Computed values

Task: estimate the HISS result for a neutral W vacancy (next to 4 Ta and 4 W) in Ta4W3 (space group I4/mmm) (35-atom cell).
Answer: electronic density of states near the Fermi level (within about 0.4 eV) 0.726 states/eV per atom

Q: What does HSE06 hybrid DFT give for Al substituting for In (4-fold site) in Ba2In2O5 (space group Ima2) (1 in 8)?
A: The theoretical widest band gap in the vicinity of the Fermi level is 2.414 eV and the theoretical E$_{gap}$ (HOMO-LUMO) is 2.414 eV.
Experiment gives Ba2In2O5 (Ima2) an optical gap of 2.94 eV (at an unstated temperature, by diffuse reflectance spectroscopy, on a polycrystal).

Q: What does DFT (PBEsol) give for the (100) face of GdTe$_{2}$ (gadolinium ditelluride) (space group P4/nmm) (slab thickness = 11.0 Å)?
A: The mean nearest-neighbour distance is 3.089 angstrom, the vertical distance between the film's topmost and bottommost nuclei is 9.547 angstrom and the closest atom–atom distance is 3.020 angstrom.

Task: estimate the r²SCAN+D3(BJ) result for chlorine incorporated on the sulfur sublattice (site 3 of 5) in Zr$_{2}$Sn$_{3}$S$_{5}$Se$_{5}$ (space group P3m1) (substituted fraction x = 1/15) (remark: doubtful: the moment doesn't fit the electron count, so bands are partly filled on this k-mesh).
Answer: theoretical widest band gap in the vicinity of the Fermi level 0.541 eV and theoretical E$_{gap}$ (HOMO-LUMO) 0.000 eV

Task: estimate the MGGAC result for copper incorporated on the aluminum sublattice in NiAl$_{2}$O$_{4}$ (nickel aluminate) (space group I4$_{1}$/amd) (substituted fraction x = 1/8).
Answer: electronic density of states near the Fermi level (within about 0.4 eV) 0.100 states/eV per atom, spin polarisation of the electronic states near the Fermi level -99.21 %, M$_{tot}$ per cell 10 μ_B and maximum local spin moment 1.806 μ_B

Q: What does r2SCAN meta-GGA give for PtCu2Al (space group I-4m2)?
A: The E$_{form}$ is -0.51 eV/atom.

Q: What does HISS give for Fe$_{8}$Pt(100) (space group I4/mmm) (slab thickness = 8.6 Å)?
A: The electronic density of states near the Fermi level (within about 0.2 eV) is 0.249 states/eV per atom, the spin polarisation of the electronic states near the Fermi level is -12.84 % and the maximum local spin moment is 3.363 μ_B.

Q: What does DD-RSH-CAM give for fluorine incorporated on the oxygen sublattice (5-fold site) in layered perovskite Li$_{2}$SrTa$_{2}$O$_{7}$ (space group I4/mmm) (substituted fraction x = 1/14)?
A: The theoretical widest band gap in the vicinity of the Fermi level is 3.944 eV and the theoretical E$_{gap}$ (HOMO-LUMO) is 0.000 eV.
In experiments on undoped Li2SrTa2O7 (I4/mmm), the band gap is 3.9 eV (powder, diffuse reflectance).